We ran PBEsol on tetragonal SrSc₂HfO₆ (strontium scandium hafnium oxide) (P4/mmm) and found that its E_form is -2.93 eV per atom. When tetragonal Mg₂HgZnS₄ (magnesium mercury zinc sulfide) (I4̄2m) is calculated with PBEsol (remark: without LO-TO splitting), the highest-frequency Γ mode without LO–TO splitting is 348 cm^-1. We ran PBEsol on monoclinic RbNaZnSe₂ (rubidium sodium zinc selenide) (C2/c) and found that its electron band mass is 0.20 m_e. We ran WC on tetragonal aluminum telluride (I4₁md) and found that its m_h* (harmonic average over directions) is 0.382 m_e. When monoclinic Ti₆NbAl₅ intermetallic (P2/m) (pressure: 16 GPa) is calculated with LAK, the computed energy gap is 0.00 eV. As measured, Y3Ir (Pnma) at ambient pressure has a band gap of 0 eV (metallic, no gap). When orthorhombic Y₃Ir intermetallic (Cmcm) (pressure: 8 GPa) is calculated with LDA (VWN), the computed energy gap is 0.00 eV. When unstrained CoGa (Pm-3m) is measured, the volume is 11.98 Å³/atom (diffraction). When B2 CoGa (Pm3̄m) ((111) in-plane biaxial strain of +1.5%) is calculated with PET-OMat-S (machine-learned potential), the average volume per atom is 12.2 A^3/atom. We ran SCAN on monoclinic Pt₂AgNiSi₄ (platinum silver nickel silicide) (Pm) and found that its electronic density of states near the Fermi level (within about 0.2 eV) is 0.314 states/eV per atom.